## thortveitite-type Mn2P2O7 (C2/m)
hybrid DFT (HSE06) results
remark: of the electrons alone, at long wavelengths
optical refractive index: 1.70
birefringence Δn: 0.0239
observed: refractive index 1.695 (at 589 nm)

## P-phase NbNaO3 (#57)
B3LYP results
heat of formation: -2.77 eV atom⁻¹
observed: formation enthalpy -1315.9 kJ/mol (298 K)

## A15 V3Si (Pm-3n)
DFT-PBEsol results
G (polycrystalline average): 50.1 GPa
isotropic Young's modulus: 139 GPa
isotropic Poisson's ratio: 0.390
elastic tensor component C11: 248 GPa
elastic tensor component C12: 193 GPa
elastic tensor component C13: 193 GPa
observed: Young's modulus 213 GPa (ultrasonic), Poisson's ratio 0.298, C11 287.3 GPa (A15, single crystal, 298 K), C12 151 GPa (A15, single crystal, 77 K)

## alpha-CuN3
revPBE results
theoretical direct band gap: 2.61 eV
observed: band gap 4.17 eV

## EuSe2 (#140)
DFT-PBEsol results
a: 6.242 Å
unit-cell edge length c: 7.497 Å
observed: a = 6.396, c = 7.859 Å (tetragonal, single crystal, 273 K, single-crystal X-ray diffraction)

## Sn2ZnK2Se6 (#130)
LAK results
heat of formation: -0.84 eV atom⁻¹

## Hf2SnC MAX phase (P63/mmc)
DFT-PBE results
a: 3.337 Å
unit-cell edge length c: 14.553 Å
observed: a = 3.32, c = 14.38 Å (MAX phase)

## cubic FeGe
optB88-vdW results
a: 4.668 Å
observed: a = 4.7 Å (B20)

## WLi2O4-I
DFT-PBEsol results
mean atomic volume: 13.6 A^3/atom
observed: volume 13.61 Å³/atom (diffraction)

## CuBa2TeO6 (#12)
PBE0 results
theoretical band gap: 4.30 eV

## CsTmCdTe3 (Cmcm)
LAK results
heat of formation: -1.20 eV atom⁻¹

## orthorhombic GaLaO3
r2SCAN+D3, under hydrostatic pressure results
bulk modulus: 183 GPa
observed: bulk modulus 172 GPa (isothermal equation of state from diffraction to 2.2 GPa)

## thio-LISICON Li4GeS4, r2SCAN-optimized structure
mTASK results
theoretical direct band gap: 4.24 eV
observed: band gap 4.13 eV (orthorhombic)

## MnB4 (#14)
DFT-PBEsol results
a: 5.384 Å
unit-cell parameter b: 5.331 Å
unit-cell edge length c: 5.420 Å
beta: 114.60 °
observed: a = 5.896, b = 5.367, c = 5.503 Å (monoclinic, P2_1/c setting, powder XRD, on the paper's own axes)

## NbBr5 (#2), geometry: r2SCAN-rVV10
G₀W₀@HSE06 results
theoretical direct band gap: 3.32 eV

## 3R-ZrCl2 (#160)
optB88-vdW results
mean atomic volume: 21.6 A^3/atom
observed: volume 21.33 Å³/atom (diffraction)